Computed values

K2Ba2BiSb (space group P-4m2), -2.25% biaxial strain in the (100) plane by r2SCAN+D3(BJ)-ATM -> theoretical Eg (direct) 1.366 eV
rhombohedral CaMgTl2Cl6 (space group R-3, #148) by r2SCAN+rVV10+SOC -> direction-averaged hole mass mh (harmonic mean) 1.813 m_e
orthorhombic ZrSi3C4 (space group Amm2, #38) by DFT-r2SCAN -> ΔHf -0.12 eV per atom
ZnCd3C4N8 (space group R-3m) by DFT-PBEsol -> electron effective mass 0.73 m_e
Ca3AuAl3Ge2 (space group P-62m) by DFT-r2SCAN -> ΔHf -0.69 eV per atom
orthorhombic GaAl2NP2 (space group Imm2, #44) by DFT-r2SCAN -> longest Al–X distance (X = first-shell neighbor) 1.883 Å
hexagonal KGeSb (space group P6_3mc, #186) by DFT-r2SCAN -> ΔHf -0.33 eV per atom
Ba2Sr2Mg4SiGe3 (space group I4mm) by optB86b-vdW (remark: doubtful: it includes the strain energy of another functional's geometry) -> energy of mixing ΔE_mix (reference states: BaSrMg2Si2 and BaSrMg2Ge2, both in space group P4mm) -0.400 meV atom⁻¹
triclinic ZrAuCl6 (space group P-1, #2), (010) biaxial strain, ε = -3% by optB88-vdW -> DOS near EF (about ±0.2 eV) 0.571 states/eV per atom, strain energy Es 9.976 meV atom⁻¹, direction-averaged in-plane stress σip (positive for tension) -2.214 GPa
tetragonal Hf2Zr2O (space group P4/mmm, #123) by DFT (LDA) (remark: doubtful: it includes the strain energy of another functional's geometry) -> ΔHf -1.24 eV per atom
cubic ScNi4Au (space group F-43m, #216) by PBEsol+DMFT -> largest lasting magnetic moment of any d shell in the paramagnetic regime 0.175 Bohr magnetons, instantaneous d-shell moment (maximum over sites) 1.011 Bohr magnetons, quasiparticle mass enhancement 1/Z 1.701
cubic VW (space group Pm-3m, #221) by PBEsol+DMFT -> theoretical band-gap energy 0.00 eV
tetragonal MgIr2Al3 (space group P4/mmm, #123) by DFT-PBEsol -> lowest Γ-point phonon frequency excluding acoustic modes (imaginary reported as negative) 68.35 1/cm
tetragonal VNb (space group P4/nmm, #129) by DFT-r2SCAN -> DOS near EF (about ±0.2 eV) 1.496 states/eV per atom, Fermi-surface average of vF 3.992 10⁵ m/s, orientationally averaged unscreened plasma frequency 7.139 eV, in-plane Drude plasma frequency 7.240 eV, ωp ∥ c 6.933 eV, ρ × λ (directional average) 4.561 10⁻¹⁶ Ω m²
tetragonal Cs3Ag2Cl2Br3 (space group I4/mmm, #139), uniaxial [110] strain of -2% by r2SCAN+SOC -> theoretical band-gap energy 2.73 eV
monoclinic TiAu4Ag (space group C2/m, #12), fixed HfAu4Ag cell by optB88-vdW -> DOS near EF (about ±0.2 eV) 0.642 states/eV per atom
Zr2AgAl3 (space group R-3m) by PET-OMat-S (machine-learned potential) -> ΔHf -0.46 eV per atom
cobalt triantimonide skutterudite by DD-RSH-CAM (remark: doubtful: the k-points may have missed a band edge, or a crossing of bands) -> theoretical band-gap energy 0.83 eV; vs expt.: band gap = 0.03 eV (skutterudite, ultraviolet photoemission spectroscopy)
LaPdSi (space group P-6m2), +2.4% uniaxial strain along [1-100], other dimensions held by DFT-r2SCAN (remark: without LO-TO splitting) -> highest Γ-point phonon frequency 280 1/cm
trigonal ZrMoS3Te (space group P3m1, #156) by rVV10 -> V/N 22.6 Å³/atom
monoclinic ordered Cd0.75Zn0.25Se0.75Te0.25 (space group Cm, #8), external pressure of 4.5 GPa by r2SCAN0 -> theoretical Eg (direct) 2.450 eV
CuAu-ordered GaAlAs2 (space group P-4m2) by WC -> theoretical Eg (direct) 0.959 eV
monoclinic ordered In0.25Ga0.75Sb0.75As0.25 (space group Pm, #6) by DFT-HSE06 -> V/N 28.8 Å³/atom
Ga2S3 (space group Imm2), +1% biaxial strain in the (001) plane by DFT-PBEsol -> V/N 21.4 Å³/atom; vs expt.: unstrained Ga2S3 (Cc): volume = 21.34 Å³/atom (294 K, diffraction)